Simulation summary

[r2SCAN] Pt2 Si1 Sr1 (P6222): ωp = 2.8 eV, Fermi velocity vF (rms) = 0.38 ×10⁶ m/s, spin-summed density of states at the Fermi energy = 0.41 per eV per atom, total e–ph coupling constant = 0.44, transport electron-phonon coupling constant = 0.45, phonon energy at 50% of the integrated transport EPC strength λtr = 11 meV
[r2SCAN] Hf2AlN MAX phase: ωp = 4.4 eV, Fermi velocity vF (rms) = 0.60 ×10⁶ m/s, spin-summed density of states at the Fermi energy = 0.33 per eV per atom, total e–ph coupling constant = 0.33, transport electron-phonon coupling constant = 0.34, phonon energy at 50% of the integrated transport EPC strength λtr = 21 meV
[r2SCAN] TbRu2Si2 (I4/mmm): a-axis plasma energy = 4.2 eV, plasma energy along the c axis = 5.7 eV
[r2SCAN] Sc4AgGa3 (P4/mmm): ωp = 2.9 eV, Fermi velocity vF (rms) = 0.32 ×10⁶ m/s, spin-summed density of states at the Fermi energy = 0.62 per eV per atom, total e–ph coupling constant = 0.30, transport electron-phonon coupling constant = 0.38, phonon energy at 50% of the integrated transport EPC strength λtr = 9.5 meV
[r2SCAN] Mg1 Ru2 Sc3 (P4/mmm): a-axis plasma energy = 4.6 eV, plasma energy along the c axis = 5.0 eV
[PBEsol with spin–orbit coupling] antiperovskite Sc3SnC: ωp = 3.0 eV, Fermi velocity vF (rms) = 0.35 ×10⁶ m/s, spin-summed density of states at the Fermi energy = 0.51 per eV per atom, total e–ph coupling constant = 0.17, transport electron-phonon coupling constant = 0.20, phonon energy at 50% of the integrated transport EPC strength λtr = 27 meV
[r2SCAN] η-Nb3Ni2Si: ωp = 1.6 eV, Fermi velocity vF (rms) = 0.14 ×10⁶ m/s, ω_log = 14 meV, λ-weighted rms phonon frequency √⟨ω²⟩ = 18 meV, electron-phonon coupling constant λ times mean square phonon energy = 220 meV², energy below which phonons contribute 50% of the EPC constant λ = 16 meV
[r2SCAN] Mg1 P4 Rh6 (P-6m2): ωp = 2.6 eV, Fermi velocity vF (rms) = 0.31 ×10⁶ m/s, ω_log = 15 meV, λ-weighted rms phonon frequency √⟨ω²⟩ = 21 meV, electron-phonon coupling constant λ times mean square phonon energy = 220 meV², energy below which phonons contribute 50% of the EPC constant λ = 15 meV
[r2SCAN] C40 niobium disilicide (P6222): ωp = 3.5 eV, Fermi velocity vF (rms) = 0.45 ×10⁶ m/s, spin-summed density of states at the Fermi energy = 0.33 per eV per atom, total e–ph coupling constant = 0.36, transport electron-phonon coupling constant = 0.34, phonon energy at 50% of the integrated transport EPC strength λtr = 28 meV; vs measured: plasma energy = 2.3 eV (Drude fit to optical constants)
[r2SCAN] Nb1 Sn2 (Fddd): ωp = 3.3 eV, Fermi velocity vF (rms) = 0.42 ×10⁶ m/s, spin-summed density of states at the Fermi energy = 0.52 per eV per atom, total e–ph coupling constant = 1.37, transport electron-phonon coupling constant = 1.44, phonon energy at 50% of the integrated transport EPC strength λtr = 4.6 meV
[PBEsol with spin–orbit coupling] Sn2 Zr1 (Fddd): ωp = 4.5 eV, Fermi velocity vF (rms) = 0.71 ×10⁶ m/s, ω_log = 14 meV, λ-weighted rms phonon frequency √⟨ω²⟩ = 16 meV, electron-phonon coupling constant λ times mean square phonon energy = 69 meV², energy below which phonons contribute 50% of the EPC constant λ = 15 meV
[PBEsol with spin–orbit coupling] Ca6 N1 O1 Sn2 (Fm-3m): ωp = 2.6 eV, Fermi velocity vF (rms) = 0.34 ×10⁶ m/s, spin-summed density of states at the Fermi energy = 0.49 per eV per atom, total e–ph coupling constant = 0.22, transport electron-phonon coupling constant = 0.27, phonon energy at 50% of the integrated transport EPC strength λtr = 15 meV
[r2SCAN] Mo2GaC MAX phase (P63/mmc): ωp = 5.2 eV, Fermi velocity vF (rms) = 0.50 ×10⁶ m/s, spin-summed density of states at the Fermi energy = 0.55 per eV per atom, total e–ph coupling constant = 0.86, transport electron-phonon coupling constant = 0.86, phonon energy at 50% of the integrated transport EPC strength λtr = 19 meV
[r2SCAN] Sc2Rh5SiB2 (P4/mbm): a-axis plasma energy = 1.4 eV, plasma energy along the c axis = 5.3 eV
[r2SCAN] Sn5Te6 (R-3m): ωp = 2.5 eV, Fermi velocity vF (rms) = 0.46 ×10⁶ m/s, spin-summed density of states at the Fermi energy = 0.39 per eV per atom, total e–ph coupling constant = 0.53, transport electron-phonon coupling constant = 0.58, phonon energy at 50% of the integrated transport EPC strength λtr = 7.5 meV
[r2SCAN] Al1 Ir1 Rh1 Y2 (Imm2): ωp = 3.5 eV, Fermi velocity vF (rms) = 0.44 ×10⁶ m/s, ω_log = 13 meV, λ-weighted rms phonon frequency √⟨ω²⟩ = 16 meV, electron-phonon coupling constant λ times mean square phonon energy = 140 meV², energy below which phonons contribute 50% of the EPC constant λ = 13 meV
[r2SCAN] Ni1 P1 Zr2 (P21/m): ωp = 3.1 eV, Fermi velocity vF (rms) = 0.33 ×10⁶ m/s, spin-summed density of states at the Fermi energy = 0.56 per eV per atom, total e–ph coupling constant = 0.36, transport electron-phonon coupling constant = 0.37, phonon energy at 50% of the integrated transport EPC strength λtr = 19 meV
[PBEsol] YRhB4 (Pbam): ωp = 3.0 eV, Fermi velocity vF (rms) = 0.40 ×10⁶ m/s, spin-summed density of states at the Fermi energy = 0.22 per eV per atom, total e–ph coupling constant = 0.41, transport electron-phonon coupling constant = 0.41, phonon energy at 50% of the integrated transport EPC strength λtr = 49 meV
[PBEsol with spin–orbit coupling] Li8 Pb3 (R-3m): ωp = 3.8 eV, Fermi velocity vF (rms) = 0.69 ×10⁶ m/s, spin-summed density of states at the Fermi energy = 0.21 per eV per atom, total e–ph coupling constant = 0.34, transport electron-phonon coupling constant = 0.34, phonon energy at 50% of the integrated transport EPC strength λtr = 7.5 meV
[r2SCAN] Cu1 Si2 Zr1 (P4/nmm): ωp = 4.3 eV, Fermi velocity vF (rms) = 0.56 ×10⁶ m/s, spin-summed density of states at the Fermi energy = 0.35 per eV per atom, total e–ph coupling constant = 0.38, transport electron-phonon coupling constant = 0.39, phonon energy at 50% of the integrated transport EPC strength λtr = 25 meV
[PBEsol with spin–orbit coupling] Ir2 Ta5 Ti1 (P-4m2): ωp = 3.7 eV, Fermi velocity vF (rms) = 0.40 ×10⁶ m/s, ω_log = 17 meV, λ-weighted rms phonon frequency √⟨ω²⟩ = 20 meV, electron-phonon coupling constant λ times mean square phonon energy = 130 meV², energy below which phonons contribute 50% of the EPC constant λ = 16 meV
[r2SCAN] Bi1 Cu3 Se4 (I-42m): a-axis plasma energy = 2.7 eV, plasma energy along the c axis = 2.4 eV
[PBEsol with spin–orbit coupling] LaAuAl3 (I4mm): a-axis plasma energy = 4.0 eV, plasma energy along the c axis = 3.8 eV
[r2SCAN] La1 Ni2 Si1 (R-3m): ωp = 5.0 eV, Fermi velocity vF (rms) = 0.56 ×10⁶ m/s, ω_log = 14 meV, λ-weighted rms phonon frequency √⟨ω²⟩ = 20 meV, electron-phonon coupling constant λ times mean square phonon energy = 140 meV², energy below which phonons contribute 50% of the EPC constant λ = 16 meV
[r2SCAN] Al9 Ca1 Ni1 (P63/mmc): a-axis plasma energy = 4.6 eV, plasma energy along the c axis = 5.1 eV
[PBEsol with spin–orbit coupling] In1 La1 Pt4 (F-43m): ωp = 2.9 eV, Fermi velocity vF (rms) = 0.36 ×10⁶ m/s, ω_log = 5.9 meV, λ-weighted rms phonon frequency √⟨ω²⟩ = 8.9 meV, electron-phonon coupling constant λ times mean square phonon energy = 58 meV², energy below which phonons contribute 50% of the EPC constant λ = 5.8 meV
[r2SCAN] hcp magnesium metal: ωp = 7.4 eV, Fermi velocity vF (rms) = 1.12 ×10⁶ m/s, ω_log = 21 meV, λ-weighted rms phonon frequency √⟨ω²⟩ = 24 meV, electron-phonon coupling constant λ times mean square phonon energy = 130 meV², energy below which phonons contribute 50% of the EPC constant λ = 25 meV
[r2SCAN] SnNb3S6 (P6322): a-axis plasma energy = 2.7 eV, plasma energy along the c axis = 0.73 eV
[PBEsol with spin–orbit coupling] Ta1 W3 (Immm): ωp = 6.4 eV, Fermi velocity vF (rms) = 0.81 ×10⁶ m/s, ω_log = 18 meV, λ-weighted rms phonon frequency √⟨ω²⟩ = 20 meV, electron-phonon coupling constant λ times mean square phonon energy = 69 meV², energy below which phonons contribute 50% of the EPC constant λ = 20 meV
[r2SCAN] Nb3 S2 (I4/mmm): a-axis plasma energy = 5.0 eV, plasma energy along the c axis = 1.5 eV
[r2SCAN] Ni4 Zn1 Zr1 (F-43m): ωp = 2.9 eV, Fermi velocity vF (rms) = 0.27 ×10⁶ m/s, spin-summed density of states at the Fermi energy = 0.55 per eV per atom, total e–ph coupling constant = 0.24, transport electron-phonon coupling constant = 0.26, phonon energy at 50% of the integrated transport EPC strength λtr = 14 meV
[r2SCAN] La3 Ru1 (Pnma): a-axis plasma energy = 1.8 eV, ħω_p,b = 1.9 eV, plasma energy along the c axis = 1.7 eV